Q: What does PBEsol give for face-centered cubic Rh?
A: The volume per atom is 13.5 Å^3/atom.
In experiments on it, the volume is 13.75 Å³/atom (diffraction).

Task: estimate the PBE result for Pt (Fm-3m).
Answer: volume per atom 15.6 Å^3/atom
As measured, Pt (Fm-3m) has a volume of 15.08 Å³/atom (diffraction).

Q: What does PBEsol give for tetragonal SrMnCoAs2 (I-4m2, #119) (+1.6% (001) biaxial strain)?
A: The volume per atom is 17.7 Å^3/atom.

Task: estimate the PBEsol result for rhombohedral Li9P2N (R-3m, #166) (+3% (10-10) biaxial strain).
Answer: volume per atom 17.1 Å^3/atom

Task: estimate the PBE+D3(BJ) result for monoclinic Ga2NP (Cm, #8) (uniaxial strain ∥ [001]: +0.5%).
Answer: volume per atom 15.7 Å^3/atom

Task: estimate the r2SCAN result for monoclinic ordered InAs0.25Sb0.75 (Cm, #8) (at 0.5 GPa).
Answer: volume per atom 33.1 Å^3/atom

Q: What does PBEsol give for rhombohedral GaAl3P3As (R3m, #160) (uniaxial strain ∥ [0001]: +2%)?
A: The volume per atom is 21.2 Å^3/atom.

Q: What does PW91 give for trigonal Mg3P2 (P-3m1, #164)?
A: The volume per atom is 20.1 Å^3/atom.
Experimentally, Mg3P2 (Pn-3m) has a volume of 20.75 Å³/atom (diffraction).

Task: estimate the PET-MAD-S 1.6 (machine-learned potential) result for tetragonal Na3VO4 (I-42m, #121).
Answer: volume per atom 14.7 Å^3/atom

Q: What does PBE give for cubic PtIn2 (Fm-3m, #225)?
A: The volume per atom is 22.5 Å^3/atom.
Measurements on it find a volume of 21.48 Å³/atom (diffraction).

Task: estimate the MACE-MPA-0 (machine-learned potential) result for PbSi5C6 (P3m1).
Answer: volume per atom 11.8 Å^3/atom

Task: estimate the PBE result for rhombohedral Pb6SnS7 (R-3m, #166) (at 4.5 GPa).
Answer: volume per atom 24.9 Å^3/atom

Task: estimate the r2SCAN result for rhombohedral In4Al4P4Sb3As (R3m, #160).
Answer: volume per atom 26.6 Å^3/atom

Task: estimate the LDA result for orthorhombic ordered Si0.5Ge0.5 (Imm2, #44).
Answer: volume per atom 20.9 Å^3/atom

Task: estimate the MACE-MPA-0 (machine-learned potential) result for rhombohedral Ni3Cu3Sn2 (R3m, #160) (at 1.5 GPa).
Answer: volume per atom 13.5 Å^3/atom

Q: What does PBE give for tetragonal Na2LiInP2 (P-4m2, #115)?
A: The volume per atom is 21.0 Å^3/atom.